1. hexagonal YCr2Ni3 [P6/mmm]: PBE magnetic moment 0.0 μB/atom
2. D019 Fe3Sn [P6_3/mmc], spins antiparallel between neighbouring (0001) planes: LAK magnetic moment 0.0 μB/atom [lab value: Fe3Sn (P63/mmc): saturation moment per atom = 1.7 μB (single crystal, 2 K, SQUID magnetometry)]
3. rhombohedral FeCoO2 [R-3m]: PBEsol magnetic moment 1.7 μB/atom
4. rhombohedral ordered MnS0.8Se0.2 [R3m]: PBEsol magnetic moment 2.4 μB/atom
5. hexagonal LaCeBr6 [P-6], +2% strain along [11-20], no Poisson relaxation: PBE magnetic moment 0.1 μB/atom
6. cubic ferrous oxide [Fm-3m], strained +3.38% in shear between [110] and [001]: PBE magnetic moment 2.0 μB/atom
7. NaCoF3 [Cmcm]: PBE+U magnetic moment 0.6 μB/atom
8. hexagonal K3Co2F9 [P6_3/mmc]: r2SCAN magnetic moment 0.6 μB/atom
9. rhombohedral AgCrSeTe [R3m], at a pressure of 2 GPa: PBEsol magnetic moment 0.8 μB/atom
10. monoclinic MnCoOS [Cm], under uniaxial strain of +2% in the [010] direction: PBE magnetic moment 0.0 μB/atom
11. hexagonal SbVAs2Cl2 [P-6m2]: PBE+D3(BJ) magnetic moment 0.1 μB/atom
12. Co3PdNi3 [R3]: PBE magnetic moment 1.0 μB/atom
13. SrMn2As2 [P-3m1]: PBEsol (remark: not the ground state) magnetic moment 0.9 μB/atom
14. orthorhombic SrMnOTe [Cmcm]: PBEsol magnetic moment 0.9 μB/atom
15. cubic LiSrTiH6 [F-43m], -3% strain along [111], no Poisson relaxation: HSE06 magnetic moment 0.1 μB/atom
16. orthorhombic MnFePtCo5 [Pmmm], under uniaxial strain of -1% in the [010] direction: PBEsol magnetic moment 1.7 μB/atom
17. tetragonal FePdNiPt [P4/mmm], biaxial ε∥ = +2.4%, (001) plane: WC magnetic moment 1.1 μB/atom
18. monoclinic Cr4HfVC4 [C2/m]: LDA magnetic moment 0.0 μB/atom
19. rhombohedral Ca3MnIrO6 [R-3c]: r2SCAN magnetic moment 0.4 μB/atom
20. tetragonal TaVTe8 [P422], biaxial ε∥ = +3.6%, (110) plane: LDA magnetic moment 0.0 μB/atom
21. cubic Fe4Co3Pd [Im-3m], under uniaxial strain of +3% in the [111] direction: PBEsol magnetic moment 2.1 μB/atom
22. cubic Mo4GaSe8: PBEsol magnetic moment 0.1 μB/atom
23. tetragonal Fe2Pt3Ni3 [P4mm]: LDA (VWN) magnetic moment 1.1 μB/atom
24. tetragonal NiMnSb [I-4m2], in the unit cell of CuMnSb: PBEsol magnetic moment 0.0 μB/atom [lab value: unstrained NiMnSb (C1_b half-Heusler, F-43m): saturation moment per atom = 1.33 μB]
25. monoclinic Li3Co4SnO8 [C2/m]: PBE+U magnetic moment 0.3 μB/atom
26. CrF2 [P21/c], -1.2% biaxial strain in the (100) plane: PBE+D3(BJ) magnetic moment 1.3 μB/atom
27. magnetite (ferrosoferric oxide): r2SCAN magnetic moment 0.6 μB/atom [lab value: saturation moment per atom = 0.586 μB (approximate)]
28. tetragonal Fe3Pt2 [P4/mmm], FM state: PBE magnetic moment 1.9 μB/atom
29. cubic Ni2AgAl [Fm-3m], in the unit cell of Ni2GaAl: MS2 magnetic moment 0.0 μB/atom
30. monoclinic Co5PdNi [Cm], biaxial ε∥ = +1%, (001) plane: PBE magnetic moment 1.4 μB/atom
31. cubic GdLaNi4 [F-43m]: PBE magnetic moment 1.2 μB/atom
32. orthorhombic SrCdNi4O8 [Imm2]: PBE+U magnetic moment 0.0 μB/atom